DFT results

CsHoZnTe3 [Cmcm] (on the r2SCAN+rVV10 structure) was studied in r²SCAN0 (remark: 4f levels left out), where its calculated energy gap equals 3.0 eV. Experimentally, CsHoZnTe3 (Cmcm) has a band gap of 2.12 eV (approximate value).
Within vdW-DF3-opt2, diaspore (aluminum oxide hydroxide) [Pnma] is found to have a calculated energy gap of 5.8 eV.
Within r²SCAN, half-Heusler ZrCoSb is found to have a calculated energy gap of 1.2 eV.
Within PBE0, chalcopyrite silver aluminum disulfide (on the r2SCAN structure) is found to have a calculated energy gap of 3.9 eV. As measured, it has a band gap of 3.13 eV (single crystal, room-temperature gap).